Calculated properties

formula; space group; method; strongest Raman line [cm-1]; strongest Raman line percent of area; strongest Raman line efficiency [×10⁻⁹ per cm per sr]; total Raman efficiency [×10⁻⁹ per cm per sr]; mean electronic permittivity; experiment
CsSb2F7; C2/c; r2SCAN; 572; 39; 84; 210; 2.48; -
Ge1 S4 Tl4; Cc; r2SCAN+rVV10 and r2SCAN; 346; 18; 2100; 12000; 7.69; -
molybdenum trioxide (MoO3); R3c; r2SCAN; 690; 27; 4000; 15000; 5.23; MoO3 (Pnma): electronic permittivity 5.31
SrZnOTe; P63mc; r2SCAN; 155; 27; 140; 540; 5.45; -
P2 S6 Ti1; Fdd2; r2SCAN; 385; 20; 1300; 6500; 5.53; -
ordered inverse spinel zinc orthotitanate; -; r2SCAN; 712; 24; 310; 1300; 4.85; -
Ca5 N5 Nb1; Cm; r2SCAN; 465; 15; 1300; 9100; 5.81; -
G-type lanthanum disilicate; -; r2SCAN; 315; 8; 20; 270; 3.22; -
Ca2 Ge1 N4 Sn1; Pmn21; r2SCAN; 300; 14; 240; 1700; 5.54; -
zinc gallate (ZnGa2O4); Imma; r2SCAN; 722; 35; 31; 89; 4.01; ZnGa2O4 (Fd-3m): electronic permittivity 3.78 (single crystal, infrared ellipsometry)
lithium tellurate (Li2TeO4); P4122; r2SCAN; 787; 34; 220; 640; 3.16; -
Ca3 O7 Ti2; Cmc21; r2SCAN; 125; 21; 440; 2100; 4.88; -